Q: What does DD-r2SCANH give for Y3GaO6 in Cmc21 (+2.4% uniaxial strain along [100])?
A: The theoretical E_g^dir is 6.396 eV.
When unstrained Y3GaO6 (Cmc21) is measured, the band gap is 5.49 eV (powder, UV-visible absorption).